{"compound": "Cs2KInBr4", "space_group": "P2/m", "system": "at 3 GPa", "method": "HSE", "calculated direct band gap [eV]": 3.683}
{"compound": "Cd2Ge2P3As", "space_group": "C2", "method": "WC", "calculated band gap Eg [eV]": 0.47}
{"compound": "Ba3SrAsSbBr2", "space_group": "Pm", "method": "r²SCAN", "remark": "doubtful", "static relative permittivity": 14.6}
{"compound": "LaRhAs", "space_group": "I41md", "system": "ε_biax = -1.5% in the (001) plane", "method": "HSE", "average volume per atom [A^3/atom]": 21.5, "measured": "unstrained LaRhAs (I41md): volume 21.84 Å³/atom (diffraction)"}